First-principles data

crystal; symmetry; system; functional; remark; volume per atom [Å^3/atom]; measured
Hg2Te3Zn; C2; uniaxially strained by +1% along [100]; PET-OMat-S+D3(BJ) (machine-learned potential); -; 29.0; -
AsIn3P2; I-4m2; -; DFT-PBEsol; -; 26.3; -
N3NbZr2; P-3m1; +2% equibiaxial strain in (0001); DFT-PBEsol; -; 11.6; -
cubic SrTiO3; Pm-3m; -1% uniaxial strain along [110]; DFT-PBE; -; 12.2; unstrained SrTiO3 (Pm-3m): volume = 11.91 Å³/atom (diffraction)
O8SiSn3; P2/m; pressurized to 20 GPa; DFT-r2SCAN; -; 10.2; -
Cd4HgTe5; I-4; +2% equibiaxial strain in (001); r2SCAN+rVV10; -; 35.0; -
BiO3Ru; R3m; -; DFT-PBE; -; 13.5; -
Al2As4In3N; R3m; -; GFN1-xTB (tight binding); -; 22.4; -
Na2V2O5F2; C2/c; -; PBE+U; -; 18.8; -
NbO8TaZr2; P-4m2; pressurized to 2.5 GPa; PET-OMat-S (machine-learned potential); -; 11.0; -
BaCuO4Ti; I4mm; pressurized to 8 GPa; DFT-PBEsol; -; 11.9; -
bismuth iron oxide (BiFeO3); R3m; -; DFT-PBEsol; -; 11.7; BiFeO3 (R3c): volume = 12.36 Å³/atom (296 K, diffraction)
C11b niobium disilicide; I4/mmm; -; SCAN; -; 14.7; NbSi2 (P6222): volume = 14.60 Å³/atom (diffraction)
In2AsSb; P3m1; -; DFT-PBE; -; 32.7; -
Al5As3BN3; Cm; pressurized to 3 GPa; PET-OMat-S (machine-learned potential); -; 14.5; -
CsCl-type platinum manganese; -; -; PET-OMat-S (machine-learned potential); not the ground state; 15.2; MnPt (P4/mmm): volume = 13.79 Å³/atom (diffraction)
Ba3O9SnTi2; Cmm2; -; rVV10; -; 13.8; -
MoSe2Te2Ti; P-6m2; -; PBE+D3(BJ); -; 22.4; -
RbLiMgF4; P4/mmm; at 2 GPa; DFT-PBEsol; -; 14.2; -
CuCoPtNi; Pmmm; -1.5% biaxial strain in the (100) plane; EAM (force field); -; 11.6; -
Al2InN3; Immm; -; PET-OMat-S (machine-learned potential); -; 10.0; -
O6Sr2TiZr; Pmm2; -; MACE-MPA-0 (machine-learned potential); -; 13.8; -
cubic silver tantalate; -; -2% equibiaxial strain in (001); DFT (LDA); -; 11.7; unstrained AgTaO3 (R3c): volume = 12.10 Å³/atom (diffraction)
GeSi; Imm2; +1% equibiaxial strain in (001); GFN1-xTB (tight binding); -; 23.4; -
PbSSnTe; Pmm2; -3% equibiaxial strain in (001); MACE-MPA-0 (machine-learned potential); -; 30.9; -
CPtSiSn; R3m; pressurized to 8 GPa; rev-vdW-DF2; -; 14.7; -
Co11MnP7Tb2; Pm; -; DFT-PBE; -; 12.1; -
zirconium(IV) silicate (ZrSiO4); Pmmm; -; rigid-ion Morse (force field); -; 10.8; ZrSiO4 (I41/amd): volume = 10.93 Å³/atom (diffraction)
MgO2Zn; P3m1; -; PET-OMAD-S+D3(BJ) (machine-learned potential); -; 11.6; -
C14 ZrAl2; P63/mmc; at 4.5 GPa; SevenNet-l3i5 (machine-learned potential); -; 17.1; -
O6Pb2SnZr; Fm-3m; pressurized to 7.5 GPa; DFT-PBEsol; -; 13.2; -
hexagonal lanthanum tribromide; -; +2.4% equibiaxial strain in (0001); DFT-PBEsol; -; 31.0; unstrained LaBr3 (P63/m): volume = 30.98 Å³/atom (diffraction)